Computed values

| Formula | Space group | System | Theory | Remark | Result | measured |
|---|---|---|---|---|---|---|
| monoclinic Cd<sub>3</sub>HgZn<sub>2</sub>TeSe<sub>5</sub> | Cm, no. 8 | - | HSE06 | - | volume per atom 28.0 Å^3/atom | - |
| monoclinic tantalum oxide Ta<sub>6</sub>O | C2/m, no. 12 | (001)-plane biaxial strain: +2.4% | r²SCAN | - | volume per atom 16.7 Å^3/atom | - |
| triclinic CsBr<sub>3</sub> (cesium tribromide) | P-1, no. 2 | - | r²SCAN | - | calculated minimum direct energy gap 2.148 eV | - |
| trigonal intermetallic InYAl<sub>4</sub> | P-3m1, no. 164 | - | PET-OMat-S (machine-learned potential) | - | lowest optical-branch frequency at the BZ center (negative for an imaginary mode) 34.66 cm⁻¹ | - |
| monoclinic tungsten titanium nitride W<sub>3</sub>TiN<sub>4</sub> | Pm, no. 6 | - | PET-MAD-S 1.6 (machine-learned potential) | - | heat of formation -0.56 eV atom⁻¹ | - |
| rhombohedral gold iridium sulfide AuIrS<sub>2</sub> | R-3m, no. 166 | under uniaxial strain of +2% in the [0001] direction | PET-OMAD-S+D3(BJ) (machine-learned potential) | - | E(ε) − E(0) 5.273 meV per atom; uniaxial tensile stress (negative in compression) 4.702 GPa | - |
| rhombohedral AgSiSb | R3m, no. 160 | - | GW (G0W0@HSE06) | - | calculated E<sub>g</sub> 1.12 eV | - |
| θ-aluminum oxide | C2/m, no. 12 | uniaxial [100] strain of +2.4%, laterally clamped | r²SCAN | - | calculated minimum direct energy gap 5.631 eV | unstrained Al2O3 (corundum (alpha), R-3c): optical gap = 8.8 eV (300 K, optical spectroscopy) |
| orthorhombic intermetallic TiRu<sub>2</sub>RhAl<sub>2</sub> | Cmmm, no. 65 | - | optB86b-vdW | - | density of states within about 0.2 eV of the Fermi energy 0.412 states/eV per atom | - |
| triclinic tantalum silver bromide Ta<sub>2</sub>AgBr<sub>12</sub> | P-1, no. 2 | - | rVV10 | without LO-TO splitting | maximum zone-center phonon frequency (no LO-TO splitting) 240 cm⁻¹ | - |
| tetragonal niobium zirconium nitride NbZr<sub>5</sub>N<sub>6</sub> | P4/mmm, no. 123 | - | LDA | - | volume per atom 11.4 Å^3/atom | - |
| rhombohedral cadmium magnesium sulfide CdMg<sub>3</sub>S<sub>4</sub> | R-3m, no. 166 | - | r²SCAN | without LO-TO splitting | maximum zone-center phonon frequency (no LO-TO splitting) 383 cm⁻¹ | - |
| ZrSe2Br2 | C2/m | - | vdW-DF-C09 | - | heat of formation -1.46 eV atom⁻¹ | - |
| ZrSe2 | R-3m | at 2 GPa | rev-vdW-DF2 | - | volume per atom 24.6 Å^3/atom | - |
| orthorhombic GaAlAsSb | Pmm2, no. 25 | under 3 GPa | r2SCAN50 | - | calculated E<sub>g</sub> 3.01 eV | - |
| orthorhombic intermetallic WRh | Pmma, no. 51 | - | PBEsol | - | volume per atom 14.4 Å^3/atom | - |
| Mg2CdZnO4 | P-4m2 | at 8 GPa | GW (G0W0@r2SCAN) | - | calculated E<sub>g</sub> 3.44 eV | - |
| rhombohedral intermetallic Ir<sub>3</sub>Au | R-3m, no. 166 | (0001)-plane biaxial strain: +2% | LDA | - | volume per atom 14.9 Å^3/atom | - |
| tetragonal Li<sub>2</sub>TlPO<sub>4</sub> | I-42m, no. 121 | uniaxial [100] strain of -1.5%, laterally clamped | HSE06 | - | calculated minimum direct energy gap 4.506 eV; E(ε) − E(0) 0.811 meV per atom; uniaxial tensile stress (negative in compression) -1.410 GPa | - |
| Si2Sb2TeSe5 | P1 | - | optPBE-vdW | - | average electron effective mass 0.15 m_0 | - |
| monoclinic Y<sub>2</sub>Au<sub>2</sub>SO<sub>3</sub> | Pm, no. 6 | - | PBEsol | - | static ε<sub>r</sub> 15.6 | - |
| orthorhombic intermetallic CaPtGa<sub>2</sub>Sn | Fmm2, no. 42 | - | MS2 | - | density of states within about 0.4 eV of the Fermi energy 0.372 states/eV per atom | - |
| orthorhombic niobium tungsten silicide NbWSi | Fmmm, no. 69 | - | PBEsol | without LO-TO splitting | maximum zone-center phonon frequency (no LO-TO splitting) 465 cm⁻¹ | - |
| cubic Gd<sub>2</sub>Rh<sub>6</sub>BC | Fm-3m, no. 225 | - | LDA+U | - | volume per atom 14.1 Å^3/atom | - |
| trigonal manganese tantalum gallium carbide MnTaGaC | P-3m1, no. 164 | - | rev-vdW-DF2 | doubtful: it includes the strain energy of another functional's geometry | heat of formation -0.34 eV atom⁻¹ | - |
| tetragonal intermetallic Ta<sub>2</sub>W<sub>2</sub>Nb | I4mm, no. 107 | - | PBEsol | without LO-TO splitting | maximum zone-center phonon frequency (no LO-TO splitting) 228 cm⁻¹ | - |
| rhombohedral silver lutetium bromide Ag<sub>3</sub>LuBr<sub>6</sub> | R3, no. 146 | - | LDA | doubtful: it includes the strain energy of another functional's geometry | heat of formation -1.08 eV atom⁻¹ | - |
| rhombohedral barium copper germanide BaCuGe<sub>2</sub> | R-3m, no. 166 | - | HSE06 | doubtful: it includes the strain energy of another functional's geometry | heat of formation -0.34 eV atom⁻¹ | - |
| hexagonal intermetallic TiRuAl | P-62m, no. 189 | - | PBEsol | doubtful | electrical resistivity at 300 K 175.7 micro-ohm cm | - |
| hexagonal zinc tantalum boride ZnTa<sub>3</sub>B<sub>8</sub> | P6/mmm, no. 191 | - | r²SCAN | - | heat of formation -0.45 eV atom⁻¹ | - |
| tetragonal Be<sub>5</sub>S<sub>4</sub>Te | I-4m2, no. 119 | - | SevenNet-0 (machine-learned potential) | - | G<sub>VRH</sub> 44.48 GPa; isotropic Young's modulus in the Voigt–Reuss–Hill (VRH) scheme 113.5 GPa; elastic stiffness constant C<sub>11</sub> 146.7 GPa; elastic stiffness constant C<sub>12</sub> 43.82 GPa; elastic stiffness constant C<sub>13</sub> 60.81 GPa; elastic stiffness constant C<sub>33</sub> 132.6 GPa | - |
| Ag3In | Pmm2 | - | MS-B86bl | - | calculated E<sub>g</sub> 0.00 eV | - |